Computed values

## GdPaZr6O16 [I-4m2]
HSE06 results
Raman scattering efficiency of the strongest peak above 50 cm⁻¹ (HSE06): 159.8 10⁻⁹ per cm and steradian
total Raman dS/dΩ (HSE06, non-LO modes with ω > 50 cm⁻¹): 803.4 10⁻⁹ per cm and steradian
strongest-peak-to-total Raman area ratio A_peak/A_total (HSE06): 20 %
highest Γ-point phonon frequency without LO–TO splitting (HSE06): 732 cm⁻¹

## Rh2O3(III)-type In₂O₃
HSE06 results
Raman scattering efficiency of the strongest peak above 50 cm⁻¹ (HSE06): 19.3 10⁻⁹ per cm and steradian
total Raman dS/dΩ (HSE06, non-LO modes with ω > 50 cm⁻¹): 125.6 10⁻⁹ per cm and steradian
strongest-peak-to-total Raman area ratio A_peak/A_total (HSE06): 15 %
highest Γ-point phonon frequency without LO–TO splitting (HSE06): 627 cm⁻¹
measured: In2O3 (Ia-3): highest zone-centre phonon 636 cm⁻¹ (at 10 K, by Raman spectroscopy, on a single crystal)